Calculated properties

AuIrS2 in R-3m by MGGAC => calculated minimum direct band gap 2.235 eV
Si2CGe in I-42d, -1.5% biaxial strain in the (001) plane by PBEsol => volume per atom 14.5 Å³/atom
Ti4TaV3Mn2 in Amm2, +2% uniaxial strain along [100] by r2SCAN => density of electronic states g(E) within roughly 0.2 eV on either side of the Fermi level 1.257 states/eV per atom, E(ε) − E(0) 2.991 meV atom⁻¹, tension-positive uniaxial stress 3.219 GPa
Ga3AlPBi2As in Pmm2 by WC (remark: doubtful: it includes the strain energy of another functional's geometry) => heat of formation -0.10 eV atom⁻¹
Ga7P2Bi4Sb in R3m by r2SCAN+rVV10 => volume per atom 27.6 Å³/atom
ordered PbS0.25Se0.75 in R-3m by r2SCAN50+SOC => volume per atom 28.1 Å³/atom
Sr6ZrO8 in Fm-3m, +3% uniaxial strain along [111] by PBEsol => static dielectric constant 16.2
ordered Hg0.25Cd0.75Se in P-43m by PET-OMat-S (machine-learned potential) => heat of formation -0.51 eV atom⁻¹
BeMg3Te3S in Cm by PBEsol => volume per atom 27.3 Å³/atom
Sc2Co3Al in R-3m by PET-OMat-S (machine-learned potential) => volume per atom 14.3 Å³/atom
RbNa2AgS2 in Pnnm by SevenNet-l3i5 (machine-learned potential) (remark: doubtful: it relaxed to a cell whose proportions differ from the given one's by over 8%) => heat of formation -0.86 eV atom⁻¹
Y2S3 in R-3, on the lattice of Sc2S3 by LDA => calculated band gap Eg 1.59 eV; vs observed: unstrained Y2S3 (monoclinic, P21/m): band gap 2.58 eV
HfSi in Fm-3m by PBEsol => density of electronic states g(E) within roughly 0.2 eV on either side of the Fermi level 0.277 states/eV per atom, Fermi velocity averaged over the Fermi surface 4.410 10⁵ m/s, modulus of rigidity (Hill average) 46.80 GPa, Hill-averaged Young's modulus 125.1 GPa, relative energy E_rel (reference: Pnma structure) 296.4 meV atom⁻¹, VRH Poisson's ratio 0.337
La2RuCu3 in R-3m by SCAN => heat of formation -0.18 eV atom⁻¹
low cristobalite (SiO2), +2% uniaxial strain along [001] by PET-OMat-S (machine-learned potential) => volume per atom 15.7 Å³/atom; vs observed: unstrained SiO2 (P41212): volume 14.40 Å³/atom (338 K, diffraction)
MgYAu2Cd2 in P-3m1 by r2SCAN+D3(BJ)-ATM+SOC => volume per atom 20.7 Å³/atom
NiSbTe in P3m1 by HSE06 => density of electronic states g(E) within roughly 0.2 eV on either side of the Fermi level 0.333 states/eV per atom, Fermi velocity averaged over the Fermi surface 8.764 10⁵ m/s
B4PAs2Sb in Pmm2, +1% biaxial strain in the (100) plane by ωB97X => calculated band gap Eg 5.88 eV
LuCd2 in P6/mmm by PET-OMAD-S (machine-learned potential) => heat of formation -0.29 eV atom⁻¹
CaZrCo2 in P4/mmm by PET-OMat-S (machine-learned potential) => modulus of rigidity (Hill average) 41.66 GPa, Hill-averaged Young's modulus 107.0 GPa, c11 151.9 GPa, c12 54.20 GPa, c13 46.58 GPa, c33 146.4 GPa
YAu2Ge2 in I4/mmm, at 9 GPa by r2SCAN => ΔV/V0 -6.960 %
AgHf2Ti in P4/mmm by MACE-MPA-0 (machine-learned potential) => heat of formation -0.04 eV atom⁻¹
Na2CdOTe in P4/mmm by r2SCAN+D3(BJ) (remark: doubtful: it includes the strain energy of another functional's geometry) => heat of formation -1.20 eV atom⁻¹
AuTlBr4 in C2/m, -2.25% biaxial strain in the (010) plane, other dimensions held by HSE06 => calculated minimum direct band gap 1.502 eV